vdW-DF2 run on Li₄SiGeO₆ (Cm, monoclinic), -1.2% uniaxial strain along [001] finished: cell volume per atom = 11 Å³ per atom
DFT (PBE) run on Be₂GaN₂Cl (P6̄m2, hexagonal) finished: electron band mass = 0.67 m₀
SevenNet-0 (machine-learned potential) run on YLuO₃ (I4/mcm, tetragonal) finished: cell volume per atom = 14 Å³ per atom
DFT (PBE) run on CoNi₃Si₄ (Pm, monoclinic) finished: heat of formation = -0.5 eV per atom
DFT (PBEsol) run on Al₃As₂Sb (P3m1, trigonal) finished: heat of formation = -0.3 eV per atom
MACE-MPA-0 (machine-learned potential) run on IrCoNiSi6 (Imm2) finished: cell volume per atom = 14 Å³ per atom
PET-OMat-S (machine-learned potential) run on cubic Li₃Bi (Fm3̄m, cubic), -2.25% uniaxial strain along [111] finished: lowest Γ-point phonon frequency excluding acoustic modes (imaginary reported as negative) = 151.1 cm⁻¹
HSE06@PBE run on PbHgBr₄, two-dimensional crystal, on the lattice of CdHgBr4 finished: calculated smallest direct gap = 3.263 eV
DFT (PBEsol) run on IrPd2Au3 (C2/m), -1.6% biaxial strain in the (100) plane finished: length of lattice vector a = 9.474 Å, lattice parameter b = 2.750 Å, c lattice constant = 7.895 Å, D_calc = 17.65 g/cm^3, ⟨dNN⟩ = 2.750 Å, shortest Au–neighbor distance in the first coordination shell = 2.750 Å
DFT-LDA run on SiF4, sheet finished: electron band mass = 0.63 m₀
DFT (PBEsol) run on Gd₂SiMoO₈ (I4̄, tetragonal), +1.5% biaxial strain in the (001) plane finished: (001) out-of-plane strain = -1.256 %
PW91 run on LaMn₂Li₃ (P6/mmm, hexagonal), +2.4% uniaxial strain along [1-100], other dimensions held finished: magnetic moment = 0.0 μ_B/atom
optB88-vdW run on ordered W₀.₅Mo₀.₅S₂ (P6̄m2, hexagonal) finished: cell volume per atom = 18 Å³ per atom
GW (G0W0 from PBE) run on ordered Mg₀.₂₅Zn₀.₇₅O (I4̄2m, tetragonal), +1.5% biaxial strain in the (001) plane finished: calculated smallest direct gap = 2.592 eV; vs experiment: Mg0.25Zn0.75O (alloy, wurtzite, P63mc): band gap 3.8 eV (film, 300 K, optical absorption)
DFT-LDA run on Ni2CuSn (F-43m), at 1.5 GPa finished: cell volume per atom = 12 Å³ per atom; vs experiment: Ni2CuSn (Fm-3m) at ambient pressure: volume 13.05 Å³/atom (diffraction)
rev-vdW-DF2 run on Hf₂S₂SeTe (P3m1, trigonal), +2.4% biaxial strain in the (0001) plane finished: cell volume per atom = 26 Å³ per atom
MACE-MPA-0 (machine-learned potential) run on Cu₂CdSnO₄ (C2/m, monoclinic), -0.75% biaxial strain in the (001) plane finished: strain energy per atom = 1.024 meV atom⁻¹, direction-averaged in-plane stress σip (positive for tension) = -1.484 GPa
rev-vdW-DF2 run on BP (P6̄m2, hexagonal) finished: bulk modulus B0 = 71 GPa; vs experiment: BP (F-43m): bulk modulus 173 GPa
DFT (PBEsol) run on Nb₂C (Fd3̄m, cubic) finished: cell volume per atom = 14 Å³ per atom
PET-OMat-S (machine-learned potential) run on rutile NbO₂ finished: cell volume per atom = 12 Å³ per atom; vs experiment: NbO2 (I41/a): volume 11.59 Å³/atom (diffraction)
DFT (PBE) run on NaRb3H4 (Pmmm) finished: cell volume per atom = 24 Å³ per atom
HSE03 run on SnZrS₂Se₂, two-dimensional crystal, on the lattice of SnPtS2Se2 finished: IP = 6.2 eV
DFT (PBEsol) run on LuYTa₂O₈ (C2, monoclinic) finished: mh* (harmonic average over directions) = 1.820 m₀
DFT (PBEsol) run on ZrGeSiO₆ (P2, monoclinic), at 5 GPa finished: calculated E_gap = 4.6 eV
Tersoff (force field) run on 51R-SiC (R3m, rhombohedral), +1.6% biaxial strain in the (0001) plane finished: strain energy per atom = 9.500 meV atom⁻¹, direction-averaged in-plane stress σip (positive for tension) = 8.909 GPa
GFN1-xTB (tight binding) run on WMoSSe₃ (P3m1, trigonal), +1.5% biaxial strain in the (0001) plane finished: electron band mass = 0.93 m₀
DFT-LDA run on InSbSe₂Te (R3m, rhombohedral), on the lattice of BiSbSe2Te finished: calculated E_gap = 0.4 eV
RPBE run on PbSi₅ (P3m1, trigonal) finished: average DOS within approximately ±0.2 eV of the Fermi level = 0.122 states/eV per atom
HSE06@PBE run on Ga3PAs2 (P63mc), +0.8% biaxial strain in the (10-10) plane finished: calculated E_gap = 1.5 eV
r²SCAN+D3(BJ) run on TaMoSn₂S₈ (Pmm2, orthorhombic), +0.5% biaxial strain in the (010) plane finished: average DOS within approximately ±0.4 eV of the Fermi level = 0.327 states/eV per atom, strain energy per atom = 0.555 meV atom⁻¹, direction-averaged in-plane stress σip (positive for tension) = 0.874 GPa
PET-OMat-S (machine-learned potential) run on AgNbP₂ (R3̄m, rhombohedral) finished: cell volume per atom = 17 Å³ per atom
PET-MAD-S 1.6 (machine-learned potential) run on ordered Sc₀.₅In₀.₅N (P3̄m1, trigonal), -1.2% uniaxial strain along [0001] finished: strain energy per atom = 1.812 meV atom⁻¹, uniaxial normal stress (compression negative) = -4.160 GPa